First-principles data

ordered ZnSe$_{0.5}$Te$_{0.5}$ in #156 / PBE / cell volume per atom 26.6 Å³/atom
ordered Cd$_{0.5}$Zn$_{0.5}$O in #156 / PBEsol / cell volume per atom 13.9 Å³/atom
Al6P5As in Cm / PET-OMAD-S (machine-learned potential) / cell volume per atom 20.8 Å³/atom
Al$_4$CuIr in #123 / MACE-MPA-0 (machine-learned potential) / cell volume per atom 16.7 Å³/atom
rock-salt barium sulphide, -2% strain applied along the [001] axis / PBE / cell volume per atom 33.2 Å³/atom; vs observed: unstrained BaS (Fm-3m): volume = 32.58 Å³/atom (diffraction)
ordered GaP$_{0.2}$As$_{0.8}$ in #160 / GFN1-xTB (tight binding) / cell volume per atom 23.7 Å³/atom
PtSeTe in #156, -2.4% biaxial strain parallel to (10$\bar{1}$0) / rev-vdW-DF2 / cell volume per atom 21.9 Å³/atom
Cd$_2$IP in #156 / LDA / cell volume per atom 29.6 Å³/atom
GaLiSTe in #160 / PET-MAD-S 1.6+D3(BJ) (machine-learned potential) / cell volume per atom 24.5 Å³/atom
hexagonal GST-147 / rVV10 / cell volume per atom 33.1 Å³/atom
h-boron nitride in #194, +1% biaxial strain parallel to (0001) / GFN1-xTB (tight binding) / cell volume per atom 9.3 Å³/atom; vs observed: unstrained BN (P63/mmc): volume = 9.04 Å³/atom (diffraction)
LaNO$_2$Ti in #24 / r²SCAN / cell volume per atom 12.3 Å³/atom
AlGaS$_3$ in #9, +1.5% biaxial strain parallel to (001) / PBEsol / cell volume per atom 21.8 Å³/atom
LiNaOS in #156 / PBEsol+D3 / cell volume per atom 15.9 Å³/atom
AgGaSn in #107 / PBEsol / cell volume per atom 20.0 Å³/atom
Ir$_3$Nb in #221 / r²SCAN / cell volume per atom 14.8 Å³/atom; vs observed: volume = 14.75 Å³/atom (diffraction)